Computed values

HfZr₂C₃ [P-3m1, No. 164]
functional: the Boltzmann equation for a metal (on r2SCAN's electron-phonon coupling, with PBEsol's spin-orbit correction)
mean free path of electrons at 300 K in r2SCAN, with any correction for spin-orbit coupling: 24.4 nm
phonon-limited resistivity at 300 K: 16.18 μΩ cm
resistivity at 300 K of a square wire 8 nm wide in r2SCAN, with any correction for spin-orbit coupling: 60.3 μΩ cm
Drude lifetime of the electrons at 300 K in r2SCAN, with any correction for spin-orbit coupling: 28.9 fs
ratio of the highest to the lowest resistivity by direction in r2SCAN, with any correction for spin-orbit coupling: 1.00
phonon-limited resistivity at 300 K along the best direction in r2SCAN, with any correction for spin-orbit coupling: 16.16 μΩ cm

Ti3Al2O [P4132]
functional: phonons alone in r2SCAN, at 300 K
mean free path of electrons at 300 K in r2SCAN, with any correction for spin-orbit coupling: 4.1 nm
phonon-limited resistivity at 300 K in r2SCAN, with any correction for spin-orbit coupling: 105.61 μΩ cm

MgTi₄N₅ [Immm, No. 71]
functional: phonons alone in r2SCAN, at 300 K
mean free path of electrons at 300 K in r2SCAN, with any correction for spin-orbit coupling: 3.8 nm
phonon-limited resistivity at 300 K: 33.75 μΩ cm

Sc₃HfN₄ [Cmmm, No. 65]
functional: the Boltzmann equation for a metal (on r2SCAN's electron-phonon coupling, with PBEsol's spin-orbit correction)
mean free path of electrons at 300 K in r2SCAN, with any correction for spin-orbit coupling: 17.1 nm
phonon-limited resistivity at 300 K: 10.18 μΩ cm
resistivity at 300 K of a square wire 8 nm wide in r2SCAN, with any correction for spin-orbit coupling: 24.9 μΩ cm
Drude lifetime of the electrons at 300 K in r2SCAN, with any correction for spin-orbit coupling: 18.0 fs
ratio of the highest to the lowest resistivity by direction in r2SCAN, with any correction for spin-orbit coupling: 1.03
phonon-limited resistivity at 300 K along the best direction in r2SCAN, with any correction for spin-orbit coupling: 10.08 μΩ cm

Y₆CN₂ [C2/m, No. 12]
functional: phonons alone in r2SCAN, at 300 K
mean free path of electrons at 300 K in r2SCAN, with any correction for spin-orbit coupling: 4.7 nm
phonon-limited resistivity at 300 K: 49.81 μΩ cm

Sc₆S₅ [C2/m, No. 12]
functional: phonons alone in r2SCAN, at 300 K
mean free path of electrons at 300 K in r2SCAN, with any correction for spin-orbit coupling: 5.0 nm
phonon-limited resistivity at 300 K in r2SCAN, with any correction for spin-orbit coupling: 63.84 μΩ cm

Ca₃Pt₃Al [Cmcm, No. 63]
functional: the Boltzmann equation for a metal (on r2SCAN's electron-phonon coupling, with PBEsol's spin-orbit correction)
mean free path of electrons at 300 K in r2SCAN, with any correction for spin-orbit coupling: 9.2 nm
phonon-limited resistivity at 300 K in r2SCAN, with any correction for spin-orbit coupling: 28.58 μΩ cm
resistivity at 300 K of a square wire 8 nm wide in r2SCAN, with any correction for spin-orbit coupling: 26.4 μΩ cm
Drude lifetime of the electrons at 300 K in r2SCAN, with any correction for spin-orbit coupling: 17.8 fs
ratio of the highest to the lowest resistivity by direction in r2SCAN, with any correction for spin-orbit coupling: 3.99
phonon-limited resistivity at 300 K along the best direction in r2SCAN, with any correction for spin-orbit coupling: 15.73 μΩ cm

TiNb₅ [Cmmm, No. 65]
functional: phonons alone in r2SCAN, at 300 K
mean free path of electrons at 300 K in r2SCAN, with any correction for spin-orbit coupling: 1.8 nm
phonon-limited resistivity at 300 K in r2SCAN, with any correction for spin-orbit coupling: 41.07 μΩ cm

YHfZr₂N₄ [R3m, No. 160]
functional: the Boltzmann equation for a metal (on r2SCAN's electron-phonon coupling, with PBEsol's spin-orbit correction)
mean free path of electrons at 300 K in r2SCAN, with any correction for spin-orbit coupling: 5.8 nm
phonon-limited resistivity at 300 K: 19.00 μΩ cm
resistivity at 300 K of a square wire 8 nm wide in r2SCAN, with any correction for spin-orbit coupling: 29.3 μΩ cm
Drude lifetime of the electrons at 300 K in r2SCAN, with any correction for spin-orbit coupling: 5.8 fs
ratio of the highest to the lowest resistivity by direction in r2SCAN, with any correction for spin-orbit coupling: 1.08
phonon-limited resistivity at 300 K along the best direction in r2SCAN, with any correction for spin-orbit coupling: 18.50 μΩ cm

Nb₂CAs MAX phase [P6₃/mmc, No. 194]
functional: phonons alone in r2SCAN, at 300 K
mean free path of electrons at 300 K in r2SCAN, with any correction for spin-orbit coupling: 7.3 nm
phonon-limited resistivity at 300 K: 18.16 μΩ cm
experimental value: resistivity = 130 μΩ cm (211 MAX phase, 300 K)

Zr₃Tc₂Pd [P4/mmm, No. 123]
functional: phonons alone in r2SCAN, at 300 K
mean free path of electrons at 300 K in r2SCAN, with any correction for spin-orbit coupling: 18.0 nm
phonon-limited resistivity at 300 K: 10.27 μΩ cm

AlHf₃N₂ [P6₃/mmc, No. 194]
functional: the Boltzmann equation for a metal (on r2SCAN's electron-phonon coupling, with PBEsol's spin-orbit correction)
mean free path of electrons at 300 K in r2SCAN, with any correction for spin-orbit coupling: 5.2 nm
phonon-limited resistivity at 300 K in r2SCAN, with any correction for spin-orbit coupling: 54.30 μΩ cm
resistivity at 300 K of a square wire 8 nm wide in r2SCAN, with any correction for spin-orbit coupling: 67.2 μΩ cm
Drude lifetime of the electrons at 300 K: 11.86 fs
ratio of the highest to the lowest resistivity by direction in r2SCAN, with any correction for spin-orbit coupling: 1.41
phonon-limited resistivity at 300 K along the best direction in r2SCAN, with any correction for spin-orbit coupling: 49.00 μΩ cm

Sc₆N₅ [C2/m, No. 12]
functional: phonons alone in r2SCAN, at 300 K
mean free path of electrons at 300 K in r2SCAN, with any correction for spin-orbit coupling: 14.4 nm
phonon-limited resistivity at 300 K: 19.15 μΩ cm

Nb4V2Si5 [Ibam]
functional: phonons alone in r2SCAN, at 300 K
mean free path of electrons at 300 K in r2SCAN, with any correction for spin-orbit coupling: 2.7 nm
phonon-limited resistivity at 300 K in r2SCAN, with any correction for spin-orbit coupling: 82.21 μΩ cm

Ca3Ir4Ge4 [I-43m]
functional: the Boltzmann equation for a metal (on r2SCAN's electron-phonon coupling, with PBEsol's spin-orbit correction)
mean free path of electrons at 300 K in r2SCAN, with any correction for spin-orbit coupling: 2.4 nm
phonon-limited resistivity at 300 K: 195.05 μΩ cm
resistivity at 300 K of a square wire 8 nm wide in r2SCAN, with any correction for spin-orbit coupling: 241.3 μΩ cm
Drude lifetime of the electrons at 300 K in r2SCAN, with any correction for spin-orbit coupling: 6.6 fs
ratio of the highest to the lowest resistivity by direction in r2SCAN, with any correction for spin-orbit coupling: 1.00
phonon-limited resistivity at 300 K along the best direction in r2SCAN, with any correction for spin-orbit coupling: 195.05 μΩ cm
experimental value: resistivity = 400 μΩ cm (polycrystal, 300 K, four-probe)

Nb₄NiGe [P4/mcc, No. 124]
functional: phonons alone in r2SCAN, at 300 K
mean free path of electrons at 300 K in r2SCAN, with any correction for spin-orbit coupling: 1.7 nm
phonon-limited resistivity at 300 K: 119.76 μΩ cm

Pr3PS2 [Immm]
functional: phonons alone in r2SCAN, at 300 K
mean free path of electrons at 300 K in r2SCAN, with any correction for spin-orbit coupling: 8.4 nm
phonon-limited resistivity at 300 K in r2SCAN, with any correction for spin-orbit coupling: 19.48 μΩ cm

SrRh₂Ga₅ [Immm, No. 71]
functional: phonons alone in r2SCAN, at 300 K
mean free path of electrons at 300 K in r2SCAN, with any correction for spin-orbit coupling: 3.3 nm
phonon-limited resistivity at 300 K in r2SCAN, with any correction for spin-orbit coupling: 43.31 μΩ cm

Li₈Cd₃ [R-3m, No. 166]
functional: phonons alone in r2SCAN, at 300 K
mean free path of electrons at 300 K in r2SCAN, with any correction for spin-orbit coupling: 6.1 nm
phonon-limited resistivity at 300 K in r2SCAN, with any correction for spin-orbit coupling: 20.00 μΩ cm

Sc₃SiSe₂ [C2/c, No. 15]
functional: phonons alone in r2SCAN, at 300 K
mean free path of electrons at 300 K in r2SCAN, with any correction for spin-orbit coupling: 10.6 nm
phonon-limited resistivity at 300 K in r2SCAN, with any correction for spin-orbit coupling: 19.98 μΩ cm

MgZr₄N₅ [I4/m, No. 87]
functional: phonons alone in r2SCAN, at 300 K
mean free path of electrons at 300 K in r2SCAN, with any correction for spin-orbit coupling: 7.1 nm
phonon-limited resistivity at 300 K: 18.76 μΩ cm

Ti₆C₂O [P4₂/mnm, No. 136]
functional: phonons alone in r2SCAN, at 300 K
mean free path of electrons at 300 K in r2SCAN, with any correction for spin-orbit coupling: 4.2 nm
phonon-limited resistivity at 300 K: 39.48 μΩ cm

Sc5TeS5 [C2/m]
functional: the Boltzmann equation for a metal (on r2SCAN's electron-phonon coupling, with PBEsol's spin-orbit correction)
mean free path of electrons at 300 K in r2SCAN, with any correction for spin-orbit coupling: 3.8 nm
phonon-limited resistivity at 300 K in r2SCAN, with any correction for spin-orbit coupling: 52.20 μΩ cm
resistivity at 300 K of a square wire 8 nm wide in r2SCAN, with any correction for spin-orbit coupling: 55.3 μΩ cm
Drude lifetime of the electrons at 300 K in r2SCAN, with any correction for spin-orbit coupling: 7.3 fs
ratio of the highest to the lowest resistivity by direction in r2SCAN, with any correction for spin-orbit coupling: 1.48
phonon-limited resistivity at 300 K along the best direction in r2SCAN, with any correction for spin-orbit coupling: 43.19 μΩ cm

YAlC [Cmcm]
functional: phonons alone in r2SCAN, at 300 K
mean free path of electrons at 300 K in r2SCAN, with any correction for spin-orbit coupling: 20.3 nm
phonon-limited resistivity at 300 K: 22.12 μΩ cm

1T-RhTe2 [P-3m1]
functional: the Boltzmann equation for a metal (on r2SCAN's electron-phonon coupling, with PBEsol's spin-orbit correction)
mean free path of electrons at 300 K in r2SCAN, with any correction for spin-orbit coupling: 4.6 nm
phonon-limited resistivity at 300 K in r2SCAN, with any correction for spin-orbit coupling: 37.32 μΩ cm
resistivity at 300 K of a square wire 8 nm wide in r2SCAN, with any correction for spin-orbit coupling: 47.6 μΩ cm
Drude lifetime of the electrons at 300 K in r2SCAN, with any correction for spin-orbit coupling: 6.1 fs
ratio of the highest to the lowest resistivity by direction: 1.98
phonon-limited resistivity at 300 K along the best direction: 31.16 μΩ cm

V₃SiC [Cmcm, No. 63]
functional: phonons alone in r2SCAN, at 300 K
mean free path of electrons at 300 K in r2SCAN, with any correction for spin-orbit coupling: 3.4 nm
phonon-limited resistivity at 300 K: 48.93 μΩ cm

YIrGe [Pnma, No. 62]
functional: the Boltzmann equation for a metal (on r2SCAN's electron-phonon coupling, with PBEsol's spin-orbit correction)
mean free path of electrons at 300 K in r2SCAN, with any correction for spin-orbit coupling: 5.7 nm
phonon-limited resistivity at 300 K in r2SCAN, with any correction for spin-orbit coupling: 65.94 μΩ cm
resistivity at 300 K of a square wire 8 nm wide in r2SCAN, with any correction for spin-orbit coupling: 73.3 μΩ cm
Drude lifetime of the electrons at 300 K in r2SCAN, with any correction for spin-orbit coupling: 11.8 fs
ratio of the highest to the lowest resistivity by direction: 2.11
phonon-limited resistivity at 300 K along the best direction: 54.06 μΩ cm

YPd₂Au₄ [I4/mmm, No. 139]
functional: the Boltzmann equation for a metal (on r2SCAN's electron-phonon coupling, with PBEsol's spin-orbit correction)
mean free path of electrons at 300 K in r2SCAN, with any correction for spin-orbit coupling: 8.1 nm
phonon-limited resistivity at 300 K in r2SCAN, with any correction for spin-orbit coupling: 23.12 μΩ cm
resistivity at 300 K of a square wire 8 nm wide in r2SCAN, with any correction for spin-orbit coupling: 36.8 μΩ cm
Drude lifetime of the electrons at 300 K: 11.4 fs
ratio of the highest to the lowest resistivity by direction in r2SCAN, with any correction for spin-orbit coupling: 2.21
phonon-limited resistivity at 300 K along the best direction in r2SCAN, with any correction for spin-orbit coupling: 18.89 μΩ cm

Sc4BiS2 [Cmcm]
functional: the Boltzmann equation for a metal (on r2SCAN's electron-phonon coupling, with PBEsol's spin-orbit correction)
mean free path of electrons at 300 K in r2SCAN, with any correction for spin-orbit coupling: 4.9 nm
phonon-limited resistivity at 300 K in r2SCAN, with any correction for spin-orbit coupling: 77.89 μΩ cm
resistivity at 300 K of a square wire 8 nm wide in r2SCAN, with any correction for spin-orbit coupling: 77.5 μΩ cm
Drude lifetime of the electrons at 300 K in r2SCAN, with any correction for spin-orbit coupling: 14.7 fs
ratio of the highest to the lowest resistivity by direction: 1.86
phonon-limited resistivity at 300 K along the best direction: 58.97 μΩ cm

Ru₇B₃ [P6₃mc, No. 186]
functional: phonons alone in r2SCAN, at 300 K
mean free path of electrons at 300 K in r2SCAN, with any correction for spin-orbit coupling: 1.4 nm
phonon-limited resistivity at 300 K: 135.09 μΩ cm

DyCu₂Al [P6₃/mmc, No. 194]
functional: phonons alone in r2SCAN, at 300 K
mean free path of electrons at 300 K in r2SCAN, with any correction for spin-orbit coupling: 6.0 nm
phonon-limited resistivity at 300 K: 21.18 μΩ cm

Hf₃Pd₄Si₄ [Immm, No. 71]
functional: the Boltzmann equation for a metal (on r2SCAN's electron-phonon coupling, with PBEsol's spin-orbit correction)
mean free path of electrons at 300 K in r2SCAN, with any correction for spin-orbit coupling: 14.4 nm
phonon-limited resistivity at 300 K: 52.90 μΩ cm
resistivity at 300 K of a square wire 8 nm wide in r2SCAN, with any correction for spin-orbit coupling: 74.4 μΩ cm
Drude lifetime of the electrons at 300 K in r2SCAN, with any correction for spin-orbit coupling: 29.2 fs
ratio of the highest to the lowest resistivity by direction in r2SCAN, with any correction for spin-orbit coupling: 3.29
phonon-limited resistivity at 300 K along the best direction in r2SCAN, with any correction for spin-orbit coupling: 34.70 μΩ cm